First-principles data

compound  symmetry  case  theory  remark  electron-phonon resistivity at 300 K [uOhm cm]  observed
hexagonal Al3Zr4  #191  -  r²SCAN  -  23  resistivity 105.6 μΩ cm (293 K)
tetragonal AlRuY2  #123  -  GGA-PBEsol  -  19  -
trigonal Al2NiPt3Y2  #156  -  GGA-PBEsol  -  20  -
Zr2AgIn  Cmmm  -  GGA-PBEsol  -  21  -
bcc potassium  -  -  r²SCAN  -  4  resistivity 6.29 μΩ cm (bcc, 273 K)
hexagonal AlBTa2  #194  -  r²SCAN  -  12  -
tetragonal AuIr2  #139  -  r²SCAN  -  14  -
monoclinic CN2Nb3  #8  -  GGA-PBEsol  -  20  -
tetragonal AgMg4Ti  #123  -  GGA-PBEsol  doubtful  20  -
tetragonal BaCaPdSr2  #123  -  GGA-PBEsol  -  33  -
rhombohedral BNZr3  #148  at the lattice parameters of Zr3CN  GGA-PBEsol  -  86  -
TiWRuC  P-6m2  -  GGA-PBEsol  -  33  -
orthorhombic ScY2  #63  -  r²SCAN  -  89  -
CuAl3  C2/m  -  r²SCAN  -  5  -
tetragonal AuGa3La  #107  at the lattice parameters of LaNiGa3  r²SCAN  -  16  -
LaAu4Ag2  I4/mmm  -  r²SCAN  -  27  -
orthorhombic Cu2LaPt3  #65  -  r²SCAN  -  17  -
hexagonal LaRh2Zn3  #191  -  r²SCAN  -  21  -
trigonal AuCoIn3  #156  -  r²SCAN  -  12  -
cubic MoNbV4  #216  -  r²SCAN  -  16  -
TaCo2P2  P-3m1  on the lattice of ZrCo2P2  GGA-PBEsol  -  28  -
orthorhombic GaOSc3  #47  -  GGA-PBEsol  -  30  -
orthorhombic CTiV  #31  -  GGA-PBEsol  -  31  -
orthorhombic C3V4  #65  -  r²SCAN  -  30  -
TaNi3  P63/mmc  -  GGA-PBEsol  -  29  -
rutile ruthenium(IV) oxide  -  -  r²SCAN  -  32  resistivity 28 μΩ cm (295 K)
trigonal BaIn2Mg2Sc  #164  -  GGA-PBEsol  -  52  -
tetragonal Al5Rh4Ta  #123  at the lattice parameters of TaNi4Al5  r²SCAN  -  9  -
hexagonal B3Ir2  #194  -  GGA-PBEsol  -  44  -
tetragonal AuCu2Sn  #119  -  GGA-PBEsol  -  12  -
orthorhombic Al3PdRu2  #65  -  GGA-PBEsol  -  5  -
tetragonal AlGa2LaMg  #119  -  GGA-PBEsol  -  30  -